Cl3FRb2V in Immm (uniaxial ε_[001] = +2.4%, ε⊥ = 0) was studied in hybrid DFT (HSE06) (remark: not the ground state), where its calculated band gap equals 3.24 eV.

InNiZr2 in P4/mmm was studied in DFT (PBEsol), where its lowest optical phonon at the zone centre (negative if imaginary) equals 96.96 cm⁻¹.

Within PBEsol+D3, Cu2S3Si in Imm2 (biaxially strained by -2.25% in the (010) plane) is found to have a volume of 16.5 Å³ per atom.

Within PET-OMAD-S (machine-learned potential), AuIr2Ti in P4/mmm is found to have a formation energy of -0.50 eV per atom.

Within sX-LDA, BaISe in Immm (constrained to the BaTeI lattice) is found to have a calculated smallest direct gap of 2.623 eV.

Al3NiRu2 in P4/mmm was studied in optB86b-vdW, where its density of states within about 0.4 eV of the Fermi level equals 0.581 states/eV per atom.

HfTe4Ti in P2/m (6 GPa) was studied in rVV10 (remark: without LO-TO splitting), where its highest zone-center phonon equals 260 cm⁻¹.

NiPd4 in I4/mmm (uniaxially strained by +2% along [110]) was studied in MACE-MPA-0 (machine-learned potential) (remark: without LO-TO splitting), where its highest zone-center phonon equals 219 cm⁻¹.

N4Nb2TaTi in P3m1 was studied in DFT (PBEsol), where its calculated band gap equals 0.00 eV.

Within DFT (PBEsol), CGe4Si in P3m1 is found to have a lowest optical phonon at the zone centre (negative if imaginary) of 62.32 cm⁻¹.

P2PbZn in I-42d was studied in DFT (PBEsol), where its elastic constant C44 equals 44.74 GPa, its Poisson's ratio (Hill average) equals 0.277, its longitudinal speed of sound in a polycrystal equals 4.299 km/s, its transverse speed of sound in a polycrystal equals 2.388 km/s and its elastic Debye temperature equals 276.4 K.

Within DFT (r2SCAN), CdCu2SnTe4 in I-42m (uniaxially strained by -0.8% along [001]) (remark: without LO-TO splitting) is found to have a highest zone-center phonon of 187 cm⁻¹. In experiments on unstrained CdCu2SnTe4 (I-42m), the highest zone-centre phonon is 196 cm⁻¹ (powder, Raman).